Calculated properties

At the DFT-PBEsol level, delafossite CuInO2 (R-3m) (at 1.5 GPa) shows a unit cell dimension a of 3.280 angstrom, a lattice parameter c of 17.26 angstrom, a density of 6.519 g cm⁻³, a mean nearest-neighbor separation of 1.906 angstrom, a shortest center-to-vertex distance in the In coordination polyhedron of 2.169 angstrom and a longest In bond length in the first coordination shell of 2.169 angstrom. As measured, CuInO2 (delafossite, R-3m) at ambient pressure has a = 3.292, c = 17.388 Å. According to DFT-r2SCAN, B2 CaCd (Pm-3m) has an unscreened plasma energy averaged over polarisation directions of 6.488 eV, a directionally averaged resistivity–mean free path product of 10.56 10⁻¹⁶ Ω m², a Poisson's ratio νH in the Hill approximation of 0.243, a polycrystalline longitudinal elastic wave velocity vl of 3.714 km s⁻¹, a shear sound speed (polycrystalline) of 2.163 km s⁻¹ and a Debye temperature derived from elastic moduli of 235.6 K. At the PET-MAD-S 1.6 (machine-learned potential) level, MgHgSe2 (P-4m2, no. 115) (lattice parameters set to MgCdSe2 values) shows an elastic stiffness constant C44 of 22.57 GPa, a Poisson's ratio νH in the Hill approximation of 0.363, a polycrystalline longitudinal elastic wave velocity vl of 3.489 km s⁻¹, a shear sound speed (polycrystalline) of 1.616 km s⁻¹ and a Debye temperature derived from elastic moduli of 179.5 K. At the PET-MAD-S 1.6 (machine-learned potential) level, rosiaite (PbSb2O6) shows a volume of 15 Å³/atom. Experiment gives it a volume of 14.54 Å³/atom (diffraction). According to DFT-r2SCAN, rock salt CsF (-3% equibiaxial strain in (001)) has a theoretical direct gap Eg,dir of 6.037 eV. At the PW91 level, rock salt SrTe (uniaxial strain ε = -2% along [001]) shows a theoretical direct gap Eg,dir of 2.465 eV. Measurements on unstrained SrTe (Fm-3m) find a smallest direct gap of 3.6 eV (optical spectroscopy). At the DFT-PBE level, rock salt MgS shows an effective mass of electrons of 0.34 m0. According to MACE-MPA-0 (machine-learned potential), CaCS3 (R-3c, no. 167) (remark: doubtful: it relaxed to a cell whose proportions differ from the given one's by over 8%) has a bulk elastic modulus of 34 GPa.